First-principles data

Calculations on Te2Se (C2) with PET-OMat-S (machine-learned potential) (remark: doubtful: it relaxed to a cell whose proportions differ from the given one's by over 8%) yield a mean atomic volume of 32.2 Å3/atom.
With PW91, we obtain for monoclinic bismuth disulfide (C2/m) a mean atomic volume of 25.6 Å3/atom.
Calculations on scheelite-type NaO4I with DFT (r2SCAN) yield a mean atomic volume of 13.9 Å3/atom. In experiments on it, the volume is 14.18 Å³/atom (diffraction).
With r²SCAN+D3(BJ), we obtain for Mg2BiSb3O12 (Cmm2) a mean atomic volume of 11.5 Å3/atom.
With SevenNet-0 (machine-learned potential), we obtain for PtAu (P4/mmm) a mean atomic volume of 16.8 Å3/atom.
Calculations on rutile titanium dioxide (P42/mnm) with DFT (LDA) yield a mean atomic volume of 10.1 Å3/atom. In the lab, it shows a volume of 10.40 Å³/atom (diffraction).
With DFT-PBEsol, we obtain for B2 TaMo a mean atomic volume of 16.3 Å3/atom.
Calculations on tetragonal MnFePtCo (P4mm) with PET-OMat-S (machine-learned potential) yield a mean atomic volume of 13.2 Å3/atom.
Calculations on W (Im-3m) with PW91 yield a mean atomic volume of 16.1 Å3/atom. Measurements on it find a volume of 15.85 Å³/atom (diffraction).
With DFT (LDA), we obtain for orthorhombic TiCu6Ni (Pmm2) a mean atomic volume of 11.5 Å3/atom.
With DFT-PBEsol, we obtain for tetragonal Cs2Pb2Br5Cl (I4/mmm) a mean atomic volume of 39.6 Å3/atom.
With rVV10, we obtain for monoclinic Ge4S2SeTe (Pm) a mean atomic volume of 25.0 Å3/atom.
With WC, we obtain for hexagonal yttrium oxide (P-3m1) a mean atomic volume of 13.3 Å3/atom. Measurements on Y2O3 (Ia-3) find a volume of 14.87 Å³/atom (diffraction).
With optB88-vdW, we obtain for triclinic HfTaW2O8 (P-1) a mean atomic volume of 11.9 Å3/atom.
With PET-OMat-S (machine-learned potential), we obtain for InGa4Al3Sb6As2 (Pm) a mean atomic volume of 29.1 Å3/atom.
With DFT-PBEsol, we obtain for triclinic SnSiGe2O8 (P-1) a mean atomic volume of 9.7 Å3/atom.